Calculated properties

Calculations on the InCs3Sb2 (10-1) surface (space group C2/m, #12) with DFT-r2SCAN yield a surface energy per unit area of 0.12 J m-2.

With strained cells' stresses (r²SCAN), we obtain for chalcopyrite ZnSiSb2 (temperature: 600, bands: hse06, carriers: electrons, doping: 19) a longitudinal elastic constant cl (input to AMSET) of 104 GPa.

With DFT-HSE06, we obtain for Y4C3 (space group I-43d, #220) an atomic volume of 17.4 Å³/atom.

With DFT-r2SCAN, we obtain for Ga2VNb5 (space group P-4m2, #115) an atomic volume of 16.8 Å³/atom.

With r²SCAN's bands fitted to HSE06's (with spin-orbit coupling), we obtain for YPS (space group Pnma, #62) a SOC-included HSE06 gap of the input bands of 0.86 eV.

With AMSET (on r²SCAN's bands), we obtain for silicon(IV) sulfide (space group P4_2/mcm, #132) (wavelength: 248, thickness: 2000, diameter: 50, bias: 3, gap: HSE06, bands: semilocal, shift: 0.05) (remark: with an input set by hand) a photodiode electron mobility μn of 97.9 cm² V⁻¹ s⁻¹ and a hole mobility in the photodiode of 46.5 cm² V⁻¹ s⁻¹.

With strained cells' levels (r²SCAN, without spin-orbit coupling), we obtain for chalcopyrite In0.5Ga0.5P (temperature: 300, bands: hse06, carriers: holes, doping: 19) a hole deformation potential of 1.7 eV.

With optB86b-vdW, we obtain for dithallium sulfide (space group P6_3/mmc, #194) a density ρ of 7.98 g/cm³. In experiments on Tl2S (hexagonal, R-3), the density is 8 g/cm³.

Calculations on IrFeGd2B4 (space group P2_1/m, #11) with r²SCAN+rVV10 yield an atomic volume of 12.3 Å³/atom.

With r²SCAN with independent particles and HSE06's gap, where absorption reaches 1 per μm, we obtain for ZnAs2 (space group P21/c) an absorption onset (α = 1 μm⁻¹) of 1.06 eV.

Calculations on ordered Hg0.5Zn0.5Te (space group I-42d, #122) (temperature: 300) with Boltzmann equation in r²SCAN+rVV10 yield an isotropically averaged lattice contribution to the thermal conductivity at 300 K (vdW-corrected r2SCAN) of 1.07 W m⁻¹ K⁻¹, a smallest principal value of the lattice thermal conductivity tensor at 300 K from the Boltzmann transport equation with r²SCAN of 1.04 W m⁻¹ K⁻¹, a κph anisotropy ratio (max/min, 300 K, r2SCAN-BTE) of 1.09, an average frequency-normalised phonon linewidth at 300 K (Boltzmann transport, r2SCAN) of 4.10 % and a coherence fraction κC/(κP + κC) at 300 K from r2SCAN BTE calculations of 8.14 %.

With DFT-r2SCAN, we obtain for AgMgP (space group P-43m, #215) an atomic volume of 18.1 Å³/atom.

Calculations on Sn3Bi4Te4 (space group R-3m, #166) with r²SCAN+rVV10 yield an atomic volume of 33.0 Å³/atom.

Calculations on Mg5Ga6O14 (space group C2/m) with DFT-r2SCAN yield a density ρ of 5.02 g/cm³, a signed distance to the hull of all other phases (positive above) of 46 meV atom⁻¹ and a cohesive energy per atom of 5.05 eV/atom.

With r²SCAN+rVV10, we obtain for Na3SrNiBi5 (space group P21/m) a calculated band-gap energy of 0.00 eV.

With DFT-r2SCAN, we obtain for SnCd3Cu9As3S13 (space group R3, #146) a density ρ of 4.83 g/cm³, a signed distance to the hull of all other phases (positive above) of 49 meV atom⁻¹ and a cohesive energy per atom of 3.43 eV/atom.

With DFT-HSE06, we obtain for Ga2GeO5 (space group P2/m, #10) a HSE06 lattice thermal conductivity in the a direction at 300 K from the phonon BTE of 8.71 W m⁻¹ K⁻¹, a lattice thermal conductivity κb at 300 K from HSE06 BTE calculations of 21.85 W m⁻¹ K⁻¹, a BTE-predicted c-direction phonon thermal conductivity κph at 300 K in HSE06 of 7.61 W m⁻¹ K⁻¹, a phonon MFP at 50% of cumulative κL at 300 K from the HSE06 Boltzmann transport equation of 53.7 nm, a κL,avg (300 K, isotopically pure, BTE, HSE06) of 13.01 W m⁻¹ K⁻¹ and a HSE06-BTE ratio of four-phonon to total scattering for heat-conducting modes at T = 300 K of 3.6 %.

Calculations on Cs4CdGa12Sb6P4 (space group Cm) with DFT-r2SCAN yield a maximum directional lattice thermal conductivity at 300 K from the Boltzmann transport equation with r2SCAN of 3.61 W m⁻¹ K⁻¹.

With Boltzmann equation in the hybrid HSE06, we obtain for Zn3H2Br4 (space group Fdd2, #43) (temperature: 300) a phonon ⟨Γ/ω⟩ at 300 K (HSE06, BTE) of 9.73 %.

Calculations on Al3Be17Co4 (space group P-4m2, #115) with phonons alone in r²SCAN, at 300 K yield a r2SCAN electron mean free path at 300 K, including any spin-orbit correction of 12.3 nm and a resistivity due to electron-phonon scattering at 300 K of 27.62 uOhm cm.

Calculations on the Ca3BSb (110) surface (space group Pm-3m, #221) with DFT-r2SCAN yield a workfunction of 2.15 eV.

With r²SCAN+rVV10, we obtain for HfSc2MgDy6S14 (space group Pm, #6) an atomic volume of 20.9 Å³/atom.

Calculations on TaAsO5 (space group P-1) (temperature: 300) with Boltzmann equation in PET-MAD, on a structure that the potential relaxed and DFT didn't yield a directionally averaged lattice contribution to the thermal conductivity at 300 K (MLFF + BTE) of 14.42 W m⁻¹ K⁻¹, a BTE-calculated κ_latt in the direction of easiest heat flow at 300 K (ML interatomic potential) of 18.84 W m⁻¹ K⁻¹, a min. principal κL (300 K, BTE, MLIP) of 10.59 W m⁻¹ K⁻¹, a κL,max/κL,min at 300 K (MLIP, BTE) of 1.78, a mean phonon thermal conductivity κph at 300 K for isotopically pure material (Boltzmann transport, machine-learned force field) of 14.43 W m⁻¹ K⁻¹ and a phonon ⟨Γ/ω⟩ at 300 K (MLIP, BTE) of 1.00 %.

With r²SCAN+rVV10, we obtain for InTeI (space group P3m1, #156) an E_form of -0.51 eV/atom.

With derived from AMSET without the carriers' screening of phonons (r²SCAN's bands fitted to HSE06's, with spin-orbit coupling), and from the phonons' Boltzmann equation (r²SCAN+rVV10), we obtain for Al2Ag2Te3S (space group C2, #5) a peak n-type ZT at 600 K with the lattice thermal conductivity scaled from 300 K of 0.56.

With r²SCAN, of the electrons alone, at long wavelengths, we obtain for Mg2Si2As3P (space group C2, #5) an optical birefringence of 0.069 and a refr. index of 2.908.

With r²SCAN+rVV10, we obtain for PtSiS (space group Pbca) a density ρ of 8.58 g/cm³, a signed distance to the hull of all other phases (positive above) of 9 meV atom⁻¹ and a cohesive energy per atom of 5.50 eV/atom.

Calculations on HfSnO4 (space group P2/c) (temperature: 300) with DFT-HSE06 yield a highest principal lattice thermal conductivity at 300 K from the Peierls–Boltzmann equation with the HSE06 hybrid functional of 18.70 W m⁻¹ K⁻¹, a κL,avg (300 K, isotopically pure, BTE, HSE06) of 16.55 W m⁻¹ K⁻¹, a HSE06-BTE ratio of four-phonon to total scattering for heat-conducting modes at T = 300 K of 2.6 %, a phonon MFP at 50% of cumulative κL at 300 K from the HSE06 Boltzmann transport equation of 76.2 nm, a HSE06 lattice thermal conductivity in the a direction at 300 K from the phonon BTE of 17.35 W m⁻¹ K⁻¹ and a lattice thermal conductivity κb at 300 K from HSE06 BTE calculations of 13.29 W m⁻¹ K⁻¹.

Calculations on Zn2MgO3 (space group P3m1, #156) with DFT-HSE06 yield a calculated lowest direct bandgap of 2.96 eV. When Zn2MgO3 (alloy, P63mc) is measured, the band gap is 3.99 eV (film, optical transmission).

Calculations on KBiTi2O6 (space group I4mm) with DFT-r2SCAN yield a bulk modulus of 66 GPa.

Calculations on the Sn4CaTe5 (001) surface (space group I4/mmm, #139) with r²SCAN+rVV10 yield a surface energy per unit area of 0.35 J m-2.

With DFT-r2SCAN, we obtain for Pb3InCa4 (space group Im-3m, #229) a width of the hyperbolic energy window of 0.00 eV, a CIE 1976 a,b chroma of 24, a CIE 1976 lightness (L*) of 84, a CIELAB a* of 3, a b* of 24 and a minimum principal-axis plasma energy ħω_p,min of 6.48 eV.